How well do first-principles methods describe Ba3Ga2N4 (Pnna)?

Volume
- calculated, r²SCAN+rVV10: 17.95 Å³/atom
- calculated, r²SCAN: 18.21 Å³/atom
- calculated, HSE06: 18.12 Å³/atom
- expt.: 18.23 Å³/atom (diffraction)

Density
- calculated, HSE06: 6.19 g/cm³
- calculated, r²SCAN+rVV10: 6.24 g/cm³
- calculated, r²SCAN: 6.15 g/cm³
- expt.: 6.148 g/cm³ (orthorhombic, calculated from X-ray cell)